{"compound": "Ti2Co3Ni2Al3", "space_group": "#99", "method": "DFT (PBEsol)", "atomic volume [Å3/atom]": 12.0}
{"compound": "Ta5AlC2", "space_group": "#187", "system": "on the lattice of Hf5AlC2", "method": "WC", "theoretical band gap [eV]": 0.00}
{"compound": "In2BiS4", "space_group": "Imma", "system": "+4.5% uniaxial strain along [010]", "method": "HSE06 hybrid DFT", "remark": "doubtful: the average over energy may be far from the value at the Fermi level itself, and can even change the other way", "mean density of states in a window of roughly ±0.4 eV centred on EF [states/eV per atom]": 0.222}
{"compound": "Sc4BiSe3", "space_group": "#47", "method": "PET-OMat-S (machine-learned potential)", "remark": "without LO-TO splitting", "highest-frequency Γ mode without LO–TO splitting [cm^-1]": 263}
{"compound": "hcp Ni", "space_group": "P63/mmc", "method": "LDA (VWN)", "net spin moment [μB per atom]": 0.59, "expt.": "Ni (Fm-3m): saturation moment per atom 0.6 μB (bulk)"}
{"compound": "rhodium germanide (RhGe)", "space_group": "#62", "system": "+1.5% shear strain between [010] and [001]", "method": "r2SCAN meta-GGA", "theoretical band gap [eV]": 0.00, "expt.": "unstrained RhGe (Pnma): band gap 0 eV (a metal, no gap)"}
{"compound": "full-Heusler TiRu2Ga", "method": "r2SCAN meta-GGA", "mean density of states in a window of roughly ±0.2 eV centred on EF [states/eV per atom]": 0.823, "⟨vF⟩ [10⁵ m/s]": 3.459, "shear modulus (VRH average) [GPa]": 99.94, "Young's modulus (Voigt–Reuss–Hill average) [GPa]": 262.2, "elastic modulus C11 [GPa]": 345.4, "elastic modulus C12 [GPa]": 175.6}
{"compound": "HgInTeI", "space_group": "P3m1", "system": "-0.8% biaxial strain in the (0001) plane", "method": "optB88-vdW", "average electron effective mass [m₀]": 0.11}
{"compound": "Hf6Ga2Ge", "space_group": "#123", "method": "MACE-MPA-0 (machine-learned potential)", "atomic volume [Å3/atom]": 21.7}
{"compound": "KVCl6", "space_group": "#216", "system": "+2% uniaxial strain along [111]", "method": "DFT (PBEsol)", "remark": "doubtful", "directional harmonic mean hole mass ⟨1/mh*⟩⁻¹ [m₀]": 1.536}
{"compound": "Nb2PdSe4", "space_group": "#12", "system": "on the lattice of Nb2PdTe4", "method": "DFT (PBEsol)", "remark": "doubtful: a control may not isolate what it is meant to, or may not be quite as described", "mean density of states in a window of roughly ±0.2 eV centred on EF [states/eV per atom]": 0.371}
{"compound": "MgNSe3", "space_group": "#148", "method": "rev-vdW-DF2", "mean density of states in a window of roughly ±0.2 eV centred on EF [states/eV per atom]": 0.166}
{"compound": "Ta6Pt7", "space_group": "#166", "method": "PET-OMat-S (machine-learned potential)", "bulk modulus [GPa]": 235}
{"compound": "LaRhSi2", "space_group": "#63", "method": "PET-OMat-S (machine-learned potential)", "ΔEf [eV per atom]": -0.94}
{"compound": "Cr6FeNi5", "space_group": "Immm", "method": "r2SCAN meta-GGA", "remark": "doubtful: it includes the strain energy of another functional's geometry", "ΔEf [eV per atom]": 0.26}
{"compound": "HfNi6Ge6", "space_group": "#191", "method": "r2SCAN+SOC", "atomic volume [Å3/atom]": 13.2}